First-principles data

Ca5Cd [P4/mmm]
functional: PET-OMat-S (machine-learned potential)
average volume per atom: 38 Å³ per atom

Ag2 Au2 Ca2 Ge3 Si1 [C2]
functional: HSE06
average volume per atom: 20 Å³ per atom

ordered In0.2Al0.8N [R-3m]
functional: LDA
average volume per atom: 9 Å³ per atom

Ga1 O1 P1 Sr1 [P3m1]
functional: r2SCAN
average volume per atom: 20 Å³ per atom

Cl2 Hf1 I2 [P2/c]
functional: r2SCAN+D3(BJ)
average volume per atom: 35 Å³ per atom

Bi4 Cl4 O1 S1 Se2 [Cm], +3% uniaxial strain parallel to [001]
functional: PET-OMat-S+D3(BJ) (machine-learned potential)
remark: doubtful: it relaxed to a cell whose proportions differ from the given one's by over 8%
average volume per atom: 27 Å³ per atom

As1 Br3 Sr3 [Pm-3m]
functional: PBEsol
average volume per atom: 34 Å³ per atom

PdZnF6 (palladium zinc fluoride) [R-3]
functional: r2SCAN
average volume per atom: 12 Å³ per atom
lab value: volume 12.10 Å³/atom (diffraction)